Q: What does HSE give for Cu₂ZnSiTeS₃ (Cm)?
A: The formation energy is -0.56 eV per atom.

Q: What does HSE06+D3 give for vacancy-ordered double perovskite Cs₂HfI₆?
A: The formation energy is -1.43 eV per atom.

Task: estimate the Slack's formula on r²SCAN's elastic constants result for ordered CaSn₁.₅Ge₀.₅P₂ (R-3m).
Answer: lattice thermal conductivity at 300 K by Slack's formula 5.4 W/(m K)

Task: estimate the r²SCAN result for Li₆PuZr₂N₆ (P-31m).
Answer: calculated band gap 0.95 eV

Task: estimate the r²SCANh result for perovskite LaInO₃.
Answer: calculated band gap 4.33 eV

Q: What does r²SCAN give for RbLa3Hf4Sb2Te2O24 (P1)?
A: The bulk modulus is 146 GPa.

Q: What does HSE give for RbLiO (I4₁/acd)?
A: The volume is 16.6 Å³ per atom.
Measurements on RbLiO (Pnma) find a volume of 17.11 Å³/atom (diffraction).

Q: What does r²SCAN give for Ti₃ReNiCu₃ (P4mm)?
A: The spin polarisation of the current, negative for the minority spin is 0.00 %, the lowest plasma frequency of any direction is 2.67 eV, the highest plasma frequency of any direction is 3.34 eV, the resistivity times mean free path is 18.6 10⁻¹⁶ Ω m², the resistivity times mean free path, along the best axis is 16.3 10⁻¹⁶ Ω m² and the resistivity times mean free path, along the worst axis is 26.2 10⁻¹⁶ Ω m².

Q: What does r²SCAN give for CaScAl (I4/mmm)?
A: The bulk modulus is 39 GPa.

Task: estimate the r²SCAN+U result for Mn₂Si₂O₅(TeO₃) (Cm).
Answer: formation energy -2.34 eV per atom

Task: estimate the derived from HSE06, and from the study of a defect (r²SCAN, against HSE06's band edges) result for Ca substituting for Dy in Dy₉Y₆H₄O₁₅F₁₁ (Cm) (remark: 4f levels left out).
Answer: distance of the dopant's acceptor level from the nearer band edge 2.35 eV

Task: estimate the r²SCAN result for the (010) face of Li₇TlAg₃₂F₄₀ (P1) (remark: may be polar).
Answer: surface energy 0.51 J/m²

Task: estimate the r²SCAN+rVV10 result for the (010) face of GaTeBr (Pnnm).
Answer: ionization energy 6.60 eV

Task: estimate the r²SCAN, with faces that a learned potential relaxed and DFT didn't result for Mn₄Fe₁₀Si₄Bi₅ (Cmmm) (face: (1 1 1)).
Answer: formation energy of a 5 nm particle, from slabs that a learned potential relaxed and DFT didn't 0.223 eV per atom

Task: estimate the r²SCAN result for Ac₃AsSe₃ (R3c).
Answer: density 7.86 g/cm³, energy above competing phases -19 meV/atom and cohesive energy 5.23 eV/atom

Q: What does r²SCAN give for NiPt4 (C2/m)?
A: The density is 19.04 g/cm³, the energy above competing phases is 3 meV/atom, the cohesive energy is 5.56 eV/atom and the states at Fermi level is 0.78 per eV per atom.